Calculations on In6S7 (P21/m) (-1.5% biaxial strain in the (010) plane) with HSE06 yield a calculated energy gap of 0.67 eV. In experiments on unstrained In6S7 (P21/m), the band gap is 0.64 eV (single crystal, electrical conductivity and Hall coefficient against temperature).
Calculations on BrCsI (C2/m) (C2/m site ordering, fraction of unlike pairs = 50%) with HSE06 yield a calculated energy gap of 3.14 eV.
With r2SCANh, we obtain for Al₃As₄B (Cm) a calculated energy gap of 1.58 eV.
Calculations on platinum mercury fluoride (PtHgF₆) (R3̄) with HSE06 yield a calculated energy gap of 3.72 eV.
Calculations on B₆CaO₁₂Sr₂ (R3̄) (in the unit cell of Ba₂CaB₆O₁₂) with HSE06 yield a calculated energy gap of 6.61 eV.
With mBJ, we obtain for tin lanthanum tantalum oxide (Sn₂LaTaO₆) (R3̄) a calculated energy gap of 3.26 eV.
Calculations on SiH4 (I-43m) with HSE06+D3 yield a calculated energy gap of 8.27 eV.
Calculations on 1T-titanium disulfide (P3̄m1) (ε_[0001] = +1%, uniaxial) with r2SCAN (remark: doubtful: the gap is so narrow that the bands may be crossed or inverted) yield a calculated energy gap of 0.13 eV. When unstrained TiS2 (1T, P-3m1) is measured, the band gap is 0.17 eV.
With HSE06, we obtain for intermetallic ZrTi₄Co (P4/mmm) a calculated energy gap of 0.00 eV.
With HSE06, we obtain for BrFeO₂ (C2/m) (in the unit cell of FeO₂I) a calculated energy gap of 0.55 eV.
With SCAN0, we obtain for chromium(II) oxide (P4₂/mmc) (-2.4% biaxial strain in (001), no Poisson relaxation) (remark: doubtful) a calculated energy gap of 4.30 eV.
With PBEsol, we obtain for lanthanum tin germanide (La₃Sn₄Ge₂) (C2/m) (in the unit cell of La₃Al₄Ge₂) a calculated energy gap of 0.00 eV.